Computed values

LiSr$_2$AgP$_2$ [P$\bar{6}$m2, #187]
functional: PET-OMat-S (machine-learned potential)
mean atomic volume: 23.1 Å^3/atom

TiMo$_5$NiPt [Pmm2, #25]
functional: EAM (force field)
mean atomic volume: 15.8 Å^3/atom

moschelite (HgI) [I4/mmm], at 0.5 GPa
functional: r2SCAN+D3(BJ)
mean atomic volume: 34.8 Å^3/atom
experiment: HgI (I4/mmm) at ambient pressure: volume 35.39 Å³/atom (diffraction)

Ag$_2$Cu$_4$Ir [Imm2, #44]
functional: r2SCAN
mean atomic volume: 13.7 Å^3/atom

Zr3Ti3Ga2 [P-6m2]
functional: PBEsol
mean atomic volume: 17.9 Å^3/atom

Ti$_3$Si$_4$C$_7$ [R3m, #160]
functional: PBEsol
mean atomic volume: 11.4 Å^3/atom

GaNi$_3$ [R$\bar{3}$m, #166]
functional: PET-OMat-S (machine-learned potential)
mean atomic volume: 11.4 Å^3/atom

PO$_2$ [P2$_1$/c, #14]
functional: r2SCAN+D3(BJ)
mean atomic volume: 12.3 Å^3/atom